First-principles data

Compound; Symmetry; Case; Method; Remark; Result; lab value
monoclinic Ti₂NbVN₄; C2/m; +1.2% biaxial strain in the (001) plane; GGA-PBEsol; -; volume 9.6 Å³ per atom; -
tetragonal Ba₂TiTaO₆; P4/mmm; -; PET-OMat-S (machine-learned potential); -; lowest optical phonon at the zone centre (negative if imaginary) 98.20 cm⁻¹; -
tetragonal RbK₂Mn₂F₇; I4/mmm; +0.5% biaxial strain in the (001) plane; r²SCAN; "not the ground state; without LO-TO splitting"; highest zone-center phonon frequency 410 cm⁻¹; -
rutile TiO₂; P4₂/mnm; -0.75% biaxial strain in the (100) plane; PET-OMat-S (machine-learned potential); -; "energy relative to the unstrained cell 1.207 meV/atom; mean in-plane stress, positive in tension -2.493 GPa"; -
tetragonal SiZrO₄; I4̄m2; -2.4% biaxial strain in the (001) plane; GGA-PBE; -; "energy relative to the unstrained cell 12.75 meV/atom; mean in-plane stress, positive in tension -7.366 GPa"; -
hexagonal Be₅Zr; P6/mmm; -; GGA-PBEsol; -; resistivity times mean free path, ρλ (along c) 19.04 10⁻¹⁶ Ω m²; -
monoclinic MnZnS₂; Cm; -0.5% biaxial strain in the (001) plane; PET-OMat-S (machine-learned potential); -; "highest zone-centre vibration of the computed cell 306.7 cm⁻¹; energy relative to the unstrained cell 0.384 meV/atom; mean in-plane stress, positive in tension -0.585 GPa"; -
Li2Cu2NCl; Immm; +1.5% biaxial strain in the (010) plane; GGA-PBEsol; doubtful; mean electron effective mass 0.65 electron masses; -
TcN; P63/mmc; +1.2% biaxial strain in the (0001) plane; CHGNet 0.3.0 (machine-learned potential); -; volume 9.9 Å³ per atom; -
tetragonal NiCoSi₄; P4/mmm; -; SevenNet-0 (machine-learned potential); -; formation energy -0.44 eV per atom; -
L11 PtCu; R3̄m; -; GGA-PBEsol; -; "density of states within about 0.2 eV of the Fermi level 0.445 states/eV per atom; mean Fermi velocity 7.140 10⁵ m/s"; -
rhombohedral In₅NP₂As₂; R3m; -; GFN1-xTB (tight binding); -; volume 25.0 Å³ per atom; -
cubic YAl₃N₄; Pm3̄m; -; GGA-PBE; -; hole mass (harmonic mean over directions) 0.407 m_e; -
orthorhombic CsMnFeF₆; Imma; -; PBE+U; -; volume 17.4 Å³ per atom; -
BaSr2Hf3O9; P4/mmm; -; MACE-MPA-0+D3(BJ) (machine-learned potential); -; formation energy -3.62 eV per atom; -
4H-Si; P6₃/mmc; -; DFT-LDA; -; "shear modulus (Hill average) 64.81 GPa; Young's modulus (Hill average) 159.0 GPa; elastic constant C11 192.1 GPa; elastic constant C12 56.90 GPa; elastic constant C13 40.44 GPa"; Si (Fd-3m): shear modulus 66.2 GPa, Young's modulus 163 GPa (single crystal, listed for {111} crack plane)
cubic Ir₂P; Fm3̄m; -; GGA-PBE; -; "elastic constant C44 38.40 GPa; Poisson's ratio (Hill average) 0.362; longitudinal speed of sound in a polycrystal 5.006 km/s; transverse speed of sound in a polycrystal 2.327 km/s; elastic Debye temperature 319.8 K"; -
PbCdS2; P3m1; at 1.5 GPa; WC; -; hole mass (harmonic mean over directions) 0.741 m_e; -
rhombohedral ordered Sn₀.₁Ge₀.₁Si₀.₈; R3m; -; PET-OMAD-S (machine-learned potential); -; "elastic constant C44 34.98 GPa; Poisson's ratio (Hill average) 0.275; Vickers hardness (empirical estimate) 6.223 GPa; longitudinal speed of sound in a polycrystal 6.433 km/s; transverse speed of sound in a polycrystal 3.582 km/s; elastic Debye temperature 427.0 K"; -
rock-salt PbTe; -; -; DFT-LDA; -; volume 32.7 Å³ per atom; volume 33.73 Å³/atom (diffraction)
AuBSe2; P3m1; -4.5% biaxial strain in the (0001) plane; GGA-PBEsol; -; computed band gap 0.00 eV; -
Sc4InN5; C2/m; -0.8% uniaxial strain along [001]; GGA-PBEsol; -; "energy relative to the unstrained cell 0.902 meV/atom; uniaxial stress, positive in tension -2.935 GPa"; -
CoCu; P63/mmc; +0.5% biaxial strain in the (0001) plane; GGA-PBEsol; -; net magnetic moment 0.77 μB per atom; -
trigonal ordered AlSe₀.₆₂₅S₀.₃₇₅; P3m1; -; PBE+D3(BJ); without LO-TO splitting; highest zone-center phonon frequency 478 cm⁻¹; -